Compound & Space group & expt. & Functional & Remark & G_iso [GPa] & Aggregate Young's modulus [GPa] & Poisson's ratio of a randomly oriented polycrystal & Elastic modulus C11 [GPa] & Elastic modulus C12 [GPa] & Elastic modulus C13 [GPa] \\
\hline
FeTi & Pm-3m & C11 = 310 GPa (B2 (CsCl type), ultrasonic resonance and velocity), C12 = 86 GPa (B2 (CsCl type), ultrasonic resonance and velocity) & B3LYP & - & 132 & 325 & 0.230 & 429 & 86.7 & 86.7 \\
W & - & shear modulus = 150 GPa, Young's modulus = 407 GPa (bcc, 293 K), Poisson's ratio = 0.28 (wire), C11 = 501 GPa (bcc, single crystal, 298 K), C12 = 204.37 GPa (cubic, single crystal, 297 K) & r²SCAN0 & - & 196 & 494 & 0.263 & 620 & 210 & 210 \\
MgO & Fm-3m & shear modulus = 129.4 GPa (periclase), Young's modulus = 310 GPa (at room temperature, on a single crystal), Poisson's ratio = 0.18 (cubic), C11 = 294 GPa (periclase, single crystal, 298 K, adiabatic), C12 = 93 GPa (periclase, single crystal, 298 K, adiabatic) & HSE06 & - & 133 & 315 & 0.186 & 306 & 97.6 & 97.6 \\
Nb & - & shear modulus = 37.5 GPa (bcc, polycrystal, 298 K), Young's modulus = 103 GPa (bcc, 298 K), Poisson's ratio = 0.38, C11 = 245 GPa (bcc), C12 = 139 GPa (bcc, single crystal) & vdW-DF-cx & - & 26.9 & 77.0 & 0.430 & 261 & 144 & 144 \\
VTbO4 & I41/amd & C11 = 240 GPa, C12 = 55 GPa & r²SCAN+D4 & - & 53.3 & 142 & 0.337 & 267 & 50.1 & 90.2 \\
Fe5Tb3O12 & Ia-3d & - & r²SCAN+D4 & - & 77.0 & 201 & 0.306 & 279 & 120 & 120 \\
hcp Ho & - & shear modulus = 26.3 GPa (hexagonal), Young's modulus = 67.1 GPa (hexagonal, 298 K), Poisson's ratio = 0.255 (hcp), C11 = 76.5 GPa (single crystal), C12 = 25.6 GPa (295 K, measured values compiled by Hearmon), C13 = 21 GPa (295 K, measured values compiled by Hearmon) & B3LYP & perhaps far from converged in the k-mesh & 27.4 & 67.4 & 0.231 & 85.3 & 27.1 & 21.1 \\
CuMnO2 & C2/m & - & LDA & - & 72.8 & 196 & 0.347 & 279 & 111 & 177 \\